{"compound": "TaSi2C3", "space_group": "P3m1, #156", "method": "TPSS", "remark": "doubtful", "electronic DOS in a window of about ±0.4 eV centered on the Fermi energy [states/eV per atom]": 0.195}
{"compound": "TaNb3As2P2", "space_group": "Pmm2, #25", "system": "-1.2% biaxial strain in the (001) plane", "method": "DFT (r2SCAN)", "E(ε) − E(0) [meV atom⁻¹]": 5.663, "avg. in-plane stress (+ = tension) [GPa]": -4.451}
{"compound": "Ti2NbCN2", "space_group": "Imm2", "system": "on the lattice of Ti2HfCN2", "method": "DFT-PBEsol", "electronic DOS in a window of about ±0.2 eV centered on the Fermi energy [states/eV per atom]": 0.383}
{"compound": "rhodium iridium oxide (RhIrO4)", "space_group": "Cmmm, #65", "method": "PET-MAD-S 1.6 (machine-learned potential)", "V/N [Å³ per atom]": 10.5}
{"compound": "CsTiSSe", "space_group": "Pmm2", "method": "DFT (LDA)", "V/N [Å³ per atom]": 31.2}
{"compound": "cadmium mercury sulfide (CdHgS2)", "space_group": "P-4m2, #115", "method": "hybrid DFT (HSE06)", "calculated band gap [eV]": 1.16}
{"compound": "tin zinc arsenide (Sn3Zn3As4)", "space_group": "P-42m, #111", "method": "DFT (r2SCAN)", "mass per unit volume [g cm⁻³]": 5.536, "average nearest-neighbor distance [angstrom]": 2.663, "cell parameter a [angstrom]": 6.201, "c-axis lattice parameter [angstrom]": 6.646, "average distance from the Sn site to its 8 nearest neighbors [angstrom]": 3.069}
{"compound": "calcium niobium oxide (CaNb2O6)", "space_group": "R3, #146", "method": "MACE-MPA-0 (machine-learned potential)", "V/N [Å³ per atom]": 13.7, "lab value": "CaNb2O6 (Pbcn): volume = 12.41 Å³/atom (diffraction)"}
{"compound": "Mn-Fe-Pt-Ni compound Mn2FePtNi12", "space_group": "Pmmm, #47", "method": "DFT-PBEsol", "magnetic moment [Bohr magnetons per atom]": 1.04}
{"compound": "TiSiO4", "space_group": "C2, #5", "system": "+1% biaxial strain in the (010) plane", "method": "rigid-ion Morse (force field)", "E(ε) − E(0) [meV atom⁻¹]": 0.517, "avg. in-plane stress (+ = tension) [GPa]": 0.608}
{"compound": "magnesium zinc oxide (Mg4Zn3O7)", "space_group": "R3m, #160", "method": "DFT-PBE", "V/N [Å³ per atom]": 9.8}
{"compound": "calcite-type AlBO3", "space_group": "R-3c, #167", "method": "DFT (r2SCAN)", "V/N [Å³ per atom]": 7.9, "lab value": "volume = 7.91 Å³/atom (diffraction)"}